Experimentally, NiMnSb (F-43m) has an ordered moment of 3.85 μB (half-Heusler, for Mn, spin moment only, XMCD sum rules) and an ordered moment of 0.19 μB (for Ni, 15 K, polarized neutron scattering). We ran revPBE+D3 on half-Heusler NiMnSb (F4̄3m, no. 216) (remark: D3 may have made this false) and found that its site-resolved spin magnetic moment of Mn is 3.57 Bohr magnetons and its site-resolved spin magnetic moment of Ni is 0.30 Bohr magnetons.

When MnLuO3 (P63cm) is measured, the ordered moment is 3.3 μB (for Mn, 10 K, neutron powder diffraction). When hexagonal MnLuO₃ (P6₃cm, no. 185) is calculated with DFT-LDA, the site-resolved spin magnetic moment of Mn is 2.90 Bohr magnetons.

In experiments on MnRu2Ge (Fm-3m), the ordered moment is 3.8 μB (for Mn, neutron diffraction). We ran HSE06+D3 on cubic MnRu₂Ge (Fm3̄m, no. 225) and found that its site-resolved spin magnetic moment of Mn is 3.70 Bohr magnetons.

Experiment gives Mn3Sn (P63/mmc) an ordered moment of 3 μB (for Mn, by neutron diffraction). When Mn3Sn (P63/mmc) is calculated with vdW-DF3-opt2, the site-resolved spin magnetic moment of Mn is 2.37 Bohr magnetons.

As measured, MnHoO3 (P63cm) has an ordered moment of 3.5 μB (hexagonal YMnO3 type, for Mn, neutron diffraction). We ran BLYP on hexagonal MnHoO₃ (P6₃cm, no. 185) (remark: 4f moments left out) and found that its site-resolved spin magnetic moment of Mn is 3.06 Bohr magnetons.

We ran PBE+U on columbite-(Mn) (Nb₂MnO₆) and found that its site-resolved spin magnetic moment of Mn is 4.24 Bohr magnetons.

Measurements on Mn2BaSb2 (I4/mmm) find an ordered moment of 3.83 μB (for Mn, at 6 K, by neutron diffraction, on a single crystal). When tetragonal Mn₂BaSb₂ (I4/mmm, no. 139) is calculated with revTPSS, the site-resolved spin magnetic moment of Mn is 3.82 Bohr magnetons.

When Heusler MnRu₂Si (Fm3̄m, no. 225) is calculated with DFT-LDA, the site-resolved spin magnetic moment of Mn is 2.75 Bohr magnetons.

When wolframite-type MnMoO4 (P2/c) is calculated with HSEsol, the site-resolved spin magnetic moment of Mn is 4.09 Bohr magnetons.

Experiment gives MnBaO3 (hexagonal, P63/mmc) an ordered moment of 3 μB (for Mn, 1.8 K). When hexagonal MnBaO₃ (P6₃mc, no. 186) is calculated with DFT-LDA, the site-resolved spin magnetic moment of Mn is 1.96 Bohr magnetons.

We ran r²SCAN+D3 on spinel Mn₂ZnO₄ and found that its site-resolved spin magnetic moment of Mn is 3.23 Bohr magnetons.

We ran rVV10 on tetragonal MnNa₂Ge₂Se₆ (I4/mcm, no. 140) and found that its site-resolved spin magnetic moment of Mn is 4.08 Bohr magnetons.